With DFT (LDA), we obtain for rutile tin(IV) oxide (+1.5% uniaxial strain along [001]) a volume of 11.8 Å³/atom. Experiment gives unstrained SnO2 (P42/mnm) a volume of 11.91 Å³/atom (diffraction).
With PET-OMat-S (machine-learned potential), we obtain for Ag4CuNiSn2 in Pm (+2.4% biaxial strain in the (100) plane) a volume of 17.9 Å³/atom.